DFT results

* Pb3Bi2S6 (Cmcm): r2SCAN0 (remark: it relaxed far from the starting structure) mean atomic volume 26 Å³/atom; vs experiment: volume 25.89 Å³/atom (diffraction)